Computed values

| compound | space group | system | functional | remark | result | experimental value |
|---|---|---|---|---|---|---|
| La2NiAlO6 | #123 | - | GGA-PBEsol | doubtful | net moment 0.04 μB/atom | - |
| MgCd2HgS4 | #156 | - | r2SCAN meta-GGA | - | computed smallest direct gap 1.175 eV | - |
| Bi4O3S3 | #5 | - | HSE03 | - | computed band gap 1.14 eV | - |
| TlBiTeSe | #12 | - | MACE-MPA-0 (machine-learned potential) | - | volume 33.6 Å³/atom | - |
| MgZn3O4 | #156 | - | GLLB-SC | - | mean electron mass 0.30 m_e | - |
| SnSi2Ge3 | #8 | - | PET-MAD-S 1.6 (machine-learned potential) | - | volume 23.7 Å³/atom | - |
| WMoS2Se2 | #6 | -1.5% biaxial strain in the (001) plane | GLLB-SC | - | hole mass (harmonic mean over directions) 0.870 m_e | - |
| Pb3ZrTi2O9 | #99 | +2.25% biaxial strain in the (001) plane, other dimensions held | B3LYP | - | computed smallest direct gap 4.434 eV | - |
| YInGa2O6 | R3 | +3% biaxial strain in the (10-10) plane, other dimensions held | HSE06@PBE | - | computed smallest direct gap 3.316 eV | - |
| Fe2CoNi | I-4m2 | - | GGA-PBEsol | - | Drude plasma energy (along c) 5.515 eV; resistivity times mean free path, ρλ (mean over directions) 8.084 10⁻¹⁶ Ω m²; resistivity times mean free path, ρλ (in the basal plane) 8.130 10⁻¹⁶ Ω m²; resistivity times mean free path, ρλ (along c) 7.993 10⁻¹⁶ Ω m² | - |
| WO3 | #113 | +1.2% biaxial strain in the (001) plane | PET-OMAD-S (machine-learned potential) | - | energy relative to the unstrained cell 2.296 meV/atom; mean in-plane stress, positive in tension 1.986 GPa | - |
| HgMn2SeTe2 | #156 | - | SevenNet-l3i5 (machine-learned potential) | not the ground state | shear modulus (Hill average) 11.30 GPa; Young's modulus (Hill average) 31.05 GPa; elastic constant C11 58.12 GPa; elastic constant C12 35.51 GPa; elastic constant C13 28.41 GPa; elastic constant C33 68.04 GPa | - |
| Ru3HgC | #221 | -3% uniaxial strain along [110] | rev-vdW-DF2 | - | density of states within about 0.2 eV of the Fermi level 1.324 states/eV per atom | - |
| W7Nb | #115 | - | GFN1-xTB (tight binding) | - | volume 17.4 Å³/atom | - |
| Sb2Se2Te | #166 | +2% biaxial strain in the (0001) plane | LDA (VWN) | doubtful: the gap is so narrow that the bands may be crossed or inverted | computed band gap 0.03 eV | - |
| B2AlAsSb2 | #156 | - | MACE-MPA-0 (machine-learned potential) | - | energy of formation 0.15 eV/atom | - |
| YLuO3 | P3m1 | -2% biaxial strain in the (0001) plane | PBE0@PBE | - | computed band gap 6.72 eV | - |
| CoAl | #166 | -1% biaxial strain in the (0001) plane | GGA-PBE | - | lattice constant a 2.683 Å; lattice constant c 24.61 Å; density 5.581 g/cm³; mean distance to the nearest neighbour 2.469 Å; shortest distance from Al to its first shell of neighbours 2.502 Å; longest distance from Al to its first shell of neighbours 2.850 Å | unstrained CoAl (B2, Pm-3m): density = 6.14 g/cm³ (from lattice parameters) |
| SbMnO3 | #107 | - | r2SCAN meta-GGA | doubtful: it includes the strain energy of another functional's geometry | energy of formation -1.52 eV/atom | - |
| CsRbPtI6 | #216 | -1.6% biaxial strain in the (111) plane | r2SCAN meta-GGA | - | lattice constant a 11.39 Å; density 5.288 g/cm³; mean distance to the nearest neighbour 2.984 Å; shortest distance from Pt to its first shell of neighbours 2.695 Å; longest distance from Pt to its first shell of neighbours 2.695 Å; strain normal to the (111) plane 0.920 % | - |
| Pb | Fm-3m | at 3 GPa | GGA-PBEsol | - | volume 28.4 Å³/atom | Pb (Fm-3m) at ambient pressure: volume = 30.32 Å³/atom (diffraction) |
| Sc2InGaAl2N6 | #1 | - | GGA-PBE | doubtful: it includes the strain energy of another functional's geometry | energy relative to the C2 order with 71% unlike pairs -4.336 meV/atom | - |
| Ag2InSn | #187 | +1.5% uniaxial strain along [0001] | GGA-PBE | - | lattice constant a 3.300 Å; lattice constant c 9.438 Å; density 8.379 g/cm³; mean distance to the nearest neighbour 3.009 Å; shortest distance from Ag to its first shell of neighbours 2.985 Å; longest distance from Ag to its first shell of neighbours 3.300 Å | - |
| VMnFe4 | P-6m2 | +3% biaxial strain in the (0001) plane, other dimensions held | rev-vdW-DF2 | doubtful: the average over energy may be far from the value at the Fermi level itself, and can even change the other way | density of states within about 0.4 eV of the Fermi level 1.348 states/eV per atom; spin polarisation near the Fermi level -3.05 % | - |